Crystal	Space group	Case	Method	V/N [Å^3/atom]	experiment
lead zirconium titanium oxide Pb₂ZrTiO₆	Pmm2	-1% biaxial strain in the (100) plane	DFT-PBEsol	13	-
InY6Li	P-6m2	-	DFT-r2SCAN	29	-
NaBr	P63/mmc	started as P-62m	AM05	28	NaBr (Fm-3m): volume 26.65 Å³/atom (305 K, diffraction)
W-Mo-Al compound WMoAl₁₀	P312	+0.75% uniaxial strain along [1-100]	PET-OMat-S (machine-learned potential)	15	-